PBEsol run on hexagonal CdZn2O3 (space group #186), under uniaxial strain of +2.4% in the [0001] direction, other dimensions fixed (remark: without LO-TO splitting) finished: highest optical phonon frequency at Γ = 540 1/cm
PET-MAD-S 1.6 (machine-learned potential) run on NaLiB2H8 (space group Amm2) (remark: without LO-TO splitting) finished: highest optical phonon frequency at Γ = 2515 1/cm
PET-OMAD-S (machine-learned potential) run on CsN2 (space group I4/mmm) (remark: without LO-TO splitting) finished: highest optical phonon frequency at Γ = 1928 1/cm
PBE+D3(BJ) run on In2SeS (space group P-6m2) (remark: without LO-TO splitting) finished: highest optical phonon frequency at Γ = 273 1/cm
revPBE+D3(BJ) run on tetragonal Ba2SbI (space group #123), (001) in-plane biaxial strain of +2.4%, no out-of-plane cell relaxation (remark: without LO-TO splitting) finished: highest optical phonon frequency at Γ = 118 1/cm
SevenNet-0 (machine-learned potential) run on rhombohedral LaLuAl2O6 (space group #155) (remark: without LO-TO splitting) finished: highest optical phonon frequency at Γ = 734 1/cm
PBEsol run on tetragonal Y2BiO2 (space group #139), under biaxial strain of +1.5% in the (001) plane (remark: without LO-TO splitting) finished: highest optical phonon frequency at Γ = 515 1/cm
PBEsol run on tetragonal PtCu (space group #123), at 6 GPa (remark: without LO-TO splitting) finished: highest optical phonon frequency at Γ = 254 1/cm
PBE run on AlB2N3 (space group Imm2) (remark: without LO-TO splitting) finished: highest optical phonon frequency at Γ = 928 1/cm
SevenNet-0+D3(BJ) (machine-learned potential) run on TaAs (space group I41md), -0.75% biaxial strain in the (001) plane (remark: without LO-TO splitting) finished: highest optical phonon frequency at Γ = 232 1/cm; vs measured: unstrained TaAs (non-centrosymmetric body-centred tetragonal, I41md): highest zone-centre phonon = 260.9 cm⁻¹ (single crystal, 300 K, polarized Raman scattering)
PBE run on SiGe (space group P63/mmc) (remark: without LO-TO splitting) finished: highest optical phonon frequency at Γ = 253 1/cm; vs measured: Si0.5Ge0.5 (diamond-type random alloy, Fd-3m): highest zone-centre phonon = 490 cm⁻¹ (film, 300 K, Raman scattering)
PBE run on tetragonal HZO (HfZrO4) (space group #115), under biaxial strain of +0.5% in the (001) plane (remark: without LO-TO splitting) finished: highest optical phonon frequency at Γ = 636 1/cm